Simulation summary

- SnZr3S8 (tin zirconium sulfide) (C2/m): r2SCAN+D3(BJ) calculated band gap 0.37 eV
- ordered In0.5Al0.5Sb (R3m), biaxially strained by +1.5% in the (0001) plane: B3PW91 calculated band gap 1.25 eV
- GeS2 (P42/nmc), +1.2% shear strain between [100] and [001]: r2SCAN+D3(BJ) (remark: doubtful: two programs disagree under rev-vdW-DF2) calculated band gap 1.57 eV [experimental value: unstrained GeS2 (phase not stated): band gap = 3.4 eV]
- Nb2WSi6 (C222), on the lattice of V2WSi6: rSCAN calculated band gap 0.00 eV
- Cd2YSi2 (cadmium yttrium silicide) (I4/mmm): PBEsol calculated band gap 0.00 eV
- ordered Ga0.25Al0.75N (R3m), at a pressure of 8 GPa: GW (G₀W₀@HSE06) calculated band gap 4.53 eV [experimental value: Ga0.25Al0.75N (alloy, P63mc): band gap = 5.2 eV (film, doped, 295 K, photoluminescence)]
- super-Cmcm InSb, +1.2% [001] uniaxial strain: PBEsol calculated band gap 0.00 eV [experimental value: unstrained InSb (zincblende, F-43m): band gap = 0.18 eV (298 K)]
- SiH3Br (Cmc21), at 4 GPa: PBE0 calculated band gap 6.15 eV